Computed values

Experiment gives Ti3Pt (A15, Pm-3n) a band gap of 0 eV (a metal, no gap). According to LDA, Ti3Pt (P63/mmc) has a calculated band-gap energy of 0.00 eV. According to r²SCAN0, RbMgAgTe<sub>2</sub> (I-4m2) has a calculated band-gap energy of 3.32 eV. According to r²SCAN+D3(BJ), Ca2H2BrI (P4mm) has a calculated band-gap energy of 4.02 eV. At the HSE06 level, Sc4SnO8 (C2/m) (on the lattice of Ga4SnO8) shows a calculated band-gap energy of 5.87 eV. In experiments on CaSe (NaCl type, Fm-3m), the band gap is 3.85 eV (single crystal, 2 K, indirect, X conduction band to Γ valence band). According to GW (G₀W₀@HSE06), CaSe (R3m) has a calculated band-gap energy of 4.06 eV. At the HSE12s level, In<sub>2</sub>Al<sub>2</sub>P<sub>3</sub>As (P-4m2) (in the unit cell of In<sub>2</sub>Ga<sub>2</sub>P<sub>3</sub>As) shows a calculated band-gap energy of 1.88 eV. According to HSE06, Sc8Te7S5 (C2) has a calculated band-gap energy of 0.96 eV. At the HSE06 level, AsPO<sub>4</sub> (Cmcm) shows a calculated band-gap energy of 5.19 eV. At the r²SCAN+rVV10 level, NaLiBe<sub>2</sub>Bi<sub>2</sub> (P-3m1) shows a calculated band-gap energy of 0.66 eV. In experiments on In2O3 (cubic, Ia-3), the band gap is 2.8 eV (direct). According to LDA, In2O3 (P-421c) has a calculated band-gap energy of 0.79 eV. According to TPSSh, MgZn<sub>3</sub>Se<sub>3</sub>Te (P3m1) has a calculated band-gap energy of 1.39 eV. According to HSEsol, Sn<sub>5</sub>GeSi<sub>4</sub>C<sub>2</sub> (Cm) has a calculated band-gap energy of 0.00 eV. At the HSE06 level, Sr<sub>2</sub>Cd<sub>4</sub>AlInSi<sub>2</sub> (C2) (in the unit cell of Sr<sub>2</sub>Zn<sub>4</sub>AlInSi<sub>2</sub>) shows a calculated band-gap energy of 0.00 eV. At the HSE06 level, Pb<sub>3</sub>Zn<sub>2</sub>HgTe<sub>6</sub> (C2/m) (in the unit cell of Pb<sub>3</sub>Sn<sub>2</sub>HgTe<sub>6</sub>) shows a calculated band-gap energy of 0.00 eV. According to rSCAN, GaAlB<sub>2</sub>Sb<sub>4</sub> (Cm) has a calculated band-gap energy of 0.33 eV. Experiment gives MgF2 (P42/mnm) a band gap of 12.0 eV. At the r2SCAN level, α-PbO2-type MgF<sub>2</sub> shows a calculated band-gap energy of 8.32 eV. At the evGW@r²SCAN level, Li<sub>2</sub>PbGeCl<sub>6</sub> (R3) shows a calculated band-gap energy of 6.30 eV. At the HSE06 level, K<sub>2</sub>ThSnS<sub>4</sub> (P2/m) (in the unit cell of Tl<sub>2</sub>ThSnS<sub>4</sub>) shows a calculated band-gap energy of 1.93 eV. According to DD-r²SCANH, AuGaS<sub>2</sub> (R-3m) has a calculated band-gap energy of 1.58 eV. At the HSE06 level, ZrNbSn (I4/mmm) (+3% biaxial strain in the (110) plane) shows a calculated band-gap energy of 0.00 eV. At the vdW-DF-cx level, HfGeN<sub>2</sub>O (I4mm) shows a calculated band-gap energy of 0.00 eV. Experimentally, unstrained AgAlO2 (β, cristobalite type) has a band gap of 2.95 eV. According to OFR2, AgAlO<sub>2</sub> (P6<sub>3</sub>/mmc) ([11-20]–[0001] shear strain: +2.25%) has a calculated band-gap energy of 1.62 eV. Experimentally, BaSF (C2/m) has a band gap of 2.7 eV (optical reflectance). According to HSE06, BaSF (C2/m) has a calculated band-gap energy of 3.66 eV. At the vdW-DF2 level, CaMg<sub>2</sub>CdO<sub>4</sub> (Cmmm) ((001) in-plane biaxial strain of +1.5%) shows a calculated band-gap energy of 1.91 eV.